How well do first-principles methods describe C26H10N4 (P-1)?

Volume
- calculated, LDA: 10.06 Å³/atom
- calculated, PET-OMat-S+D3(BJ) (machine-learned potential): 10.68 Å³/atom
- calculated, r²SCAN+rVV10: 10.73 Å³/atom
- expt.: 12.45 Å³/atom (100 K, diffraction)